Simulation summary

WNbMo2 (Fm-3m, #225), lattice fixed to that of TaNbMo2 by r2SCAN meta-GGA (remark: doubtful) -> EPC constant λ 0.281
ScAl2N3 (P3m1) by PET-OMAD-S+D3(BJ) (machine-learned potential) -> isotropic average of the lattice thermal conductivity tensor at 300 K 105.3 W/(m K), κ_L perpendicular to c at 300 K 125.7 W/(m K), lattice thermal conductivity κ_L along c at 300 K 64.27 W/(m K), orientation-averaged phonon thermal conductivity at 300 K for isotopically pure material 105.4 W/(m K)
SrMg2N2 (P-3m1) by DFT (PBEsol) -> length of lattice vector a 3.607 Å, cell parameter along the c axis 6.325 Å, crystal density 3.827 g/cc, mean NN distance 2.272 Å, shortest Mg–neighbor distance in the first coordination shell 2.158 Å, longest Mg–neighbour distance in the first coordination sphere 2.237 Å [experiment: a = 3.622, c = 6.359 Å]
wurtzite BP (P63mc), at 2 GPa by DFT (PBEsol) -> hole effective mass (harmonic mean over directions) 0.364 mₑ, Voigt–Reuss–Hill shear modulus 166.2 GPa, Young's modulus E in the Hill approximation 379.9 GPa, elastic stiffness constant C11 424.5 GPa, elastic stiffness constant C12 69.20 GPa [experiment: BP (F-43m) at ambient pressure: shear modulus 136 GPa, Young's modulus 324 GPa]
zinc telluride, (001) in-plane biaxial strain of +3% by DFT (PBEsol) -> Voigt–Reuss–Hill shear modulus 23.42 GPa, Young's modulus E in the Hill approximation 60.11 GPa, E(ε) − E(0) 8.582 meV atom⁻¹, average in-plane stress (σ_xx + σ_yy)/2 (tensile > 0) 1.738 GPa, Hill-averaged Poisson ratio 0.283 [experiment: unstrained ZnTe (F-43m): shear modulus 23.5 GPa, Young's modulus 60 GPa (polycrystal, 298 K), Poisson's ratio 0.3 (isotropic average of measured elastic constants)]
WMoC (R3m, #160) by WC -> calculated band-gap energy 0.0 eV
LiC (Immm, #71), under 8 GPa by r2SCAN meta-GGA -> cell volume per atom 10 Å3/atom [experiment: LiC (Immm) at ambient pressure: volume 11.99 Å³/atom (diffraction)]
ordered Sc0.75Al0.25N (I4/mmm, #139) by DFT (PBEsol) (remark: doubtful: the gap is so narrow that the bands may be inverted) -> hole effective mass (harmonic mean over directions) 0.310 mₑ
AlN (F-43m) by DFT (PBEsol) -> Voigt–Reuss–Hill shear modulus 119.5 GPa, Young's modulus E in the Hill approximation 299.5 GPa, elastic stiffness constant C11 287.9 GPa, elastic stiffness constant C12 158.9 GPa, elastic stiffness constant C44 180.5 GPa [experiment: AlN (P63mc): shear modulus 131 GPa, Young's modulus 310 GPa (ceramic, 99.8% purity)]
AlB2-type YB2 (P6/mmm) by DFT (PBE) -> calculated band-gap energy 0.0 eV [experiment: band gap 0 eV (metallic, no gap)]
cadmium selenide (Cmc2_1, #36) by PBE0@PBE -> calculated band-gap energy 2.1 eV [experiment: CdSe (phase not stated): band gap 1.73 eV (bulk macrocrystals)]
TiSi2C3 (P3m1, #156), ε_biax = +1.5% in the (0001) plane, all other strains zero by DFT (PBEsol) -> mean NN distance 1.927 Å, shortest Ti–neighbor distance in the first coordination shell 2.000 Å, longest Ti–neighbour distance in the first coordination sphere 2.078 Å
wurtzite ZnS (P63mc), at 5 GPa by DFT (PBE) -> cell volume per atom 19 Å3/atom [experiment: ZnS (P63mc) at ambient pressure: volume 19.81 Å³/atom (diffraction)]
Ca2PCl (R-3m, #166) by HSE06@PBE -> calculated band-gap energy 2.3 eV
SrAlSiH (P3m1, #156) by DFT (PBEsol) -> Debye temperature from elastic constants 454.3 K
Pt (Fm-3m), -0.8% uniaxial strain along [110] by r2SCAN meta-GGA -> cell volume per atom 15 Å3/atom [experiment: unstrained Pt (Fm-3m): volume 15.09 Å³/atom (diffraction)]